First-principles data

Formula & Symmetry & Case & Functional & Remark & Result & experiment \\
\hline
PbAl2ZrO6 & I-42m & at 20 GPa & PBEsol & - & calculated band gap 1.56 eV & - \\
NiAs-type niobium(II) sulfide & - & - & r²SCAN & - & density of states within about 0.2 eV of the Fermi level 0.648 states/eV per atom; mean Fermi velocity 5.370 10⁵ m/s & - \\
Hf$_3$ZrO$_8$ & Pmm2 & - & SCAN & - & electron effective mass 1.04 m_e & - \\
Pb3SSeTe & P3m1, No. 156 & - & PET-MAD-S 1.6 (machine-learned potential) & - & volume 30.4 Å³/atom & - \\
HfVNbS$_6$ & P3m1 & - & LDA & - & density of states within about 0.2 eV of the Fermi level 0.454 states/eV per atom; spin polarisation near the Fermi level 18.14 %; largest spin moment on one atom 0.877 μB & - \\
Mn2SSe & R-3m & - & PBEsol & - & volume 17.1 Å³/atom & - \\
TiN (titanium(III) nitride) & - & +0.75% [110] uniaxial strain & r²SCAN & - & density of states within about 0.2 eV of the Fermi level 0.398 states/eV per atom; mean Fermi velocity 7.439 10⁵ m/s & - \\
SnGe$_2$SiO$_8$ & Immm & +4.5% [001] uniaxial strain & PBEsol & - & volume 10.1 Å³/atom & - \\
WZ gallium monoarsenide & - & +3.6% [0001] uniaxial strain & PBE & - & lowest optical phonon at the zone centre (negative if imaginary) 58.82 cm⁻¹ & - \\
HfCl$_4$ (hafnium(IV) chloride) & P2/c & ε$_{biax}$ = -0.75% in the (001) plane & LDA & - & energy relative to the unstrained cell 0.289 meV/atom; mean in-plane stress, positive in tension -0.272 GPa & - \\
Be2Zn2S3Se & P3m1 & - & LDA & - & electron effective mass 0.38 m_e & - \\
CaRh$_2$O$_4$ & Fd$\bar{3}$m & +4.5% [111] uniaxial strain & PBE & - & uniaxial stress, positive in tension 7.011 GPa & - \\
WMoO$_6$ & Amm2 & at p = 6 GPa & PBE & - & volume 13.9 Å³/atom & - \\
PtVGeSi & Pm & - & rev-vdW-DF2 & - & volume 15.4 Å³/atom & - \\
Ti$_3$W$_2$Cu$_5$ & P3m1 & at p = 10 GPa & SCAN & - & calculated band gap 0.00 eV & - \\
Mo$_2$Ga & P6$_3$/mmc & - & PET-MAD-S 1.6 (machine-learned potential) & - & formation energy 0.12 eV/atom & - \\
La$_2$I$_3$Br$_3$ & P$\bar{6}$ & - & PET-MAD-S 1.6 (machine-learned potential) & - & lowest optical phonon at the zone centre (negative if imaginary) 59.00 cm⁻¹ & - \\
TiSi2O6 & C2 & -0.8% biaxial strain in the (001) plane & rigid-ion Morse (force field) & - & energy relative to the unstrained cell 0.385 meV/atom; mean in-plane stress, positive in tension -0.554 GPa & - \\
SnSi$_7$C$_8$ & Cm & strained +3% in shear between [001] and [010] & HSE06@PBE & - & calculated band gap 2.35 eV & - \\
Pb$_2$TiSnO$_6$ & Pmm2 & - & r²SCAN & doubtful: it includes the strain energy of another functional's geometry & formation energy -2.08 eV/atom & - \\
PtNiGeSi & Pmn2$_1$ & ε$_{biax}$ = +1.6% in the (100) plane & PBE & - & density of states within about 0.2 eV of the Fermi level 0.318 states/eV per atom; energy relative to the unstrained cell 4.205 meV/atom; mean in-plane stress, positive in tension 2.849 GPa & - \\
NaLuO$_2$ & I4$_1$/amd & ε$_{biax}$ = +0.75% in the (001) plane & PET-OMat-S (machine-learned potential) & - & energy relative to the unstrained cell 1.121 meV/atom; mean in-plane stress, positive in tension 1.839 GPa & - \\
Sr$_2$NCl (strontium nitride chloride) & R$\bar{3}$m & ε$_{biax}$ = -3% in the (0001) plane & WC & - & calculated band gap 1.81 eV & - \\
AlB2-type yttrium diboride & - & biaxially strained by +2.4% in the (0001) plane, cell otherwise fixed & PBE & - & lowest optical phonon at the zone centre (negative if imaginary) 329.7 cm⁻¹ & - \\
Pb2HgB2O6 & R-3m & - & r²SCAN & - & volume 13.4 Å³/atom & - \\
beta-AgMgSb & - & - & HSE06 & - & calculated band gap 0.00 eV & AgMgSb (I-4c2): band gap 0.16 eV (estimate from experiment) \\
LaYSc$_2$O$_6$ & P4/mmm & - & PBEsol & - & formation energy -3.29 eV/atom & - \\
Ba$_2$TiRuO$_6$ & Fm$\bar{3}$m & - & PBEsol & - & formation energy -2.56 eV/atom & - \\
K$_5$NaSe$_3$ & P$\bar{6}$2m & - & PBE+D3(BJ) & - & calculated smallest direct gap 1.196 eV & - \\
InNbS$_4$ & R$\bar{3}$m & - & PBEsol & - & lattice constant a 4.309 Å; lattice constant c 22.14 Å; density 4.700 g/cm³; mean distance to the nearest neighbour 2.548 Å & - \\
WSTe & - & atomically thin sheet & PBE & doubtful & ionization potential 5.67 eV & - \\
CrO$_3$ (chromic anhydride) & Ama2 & - & r²SCAN+rVV10 & - & calculated band gap 2.25 eV & optical gap 2.0 eV \\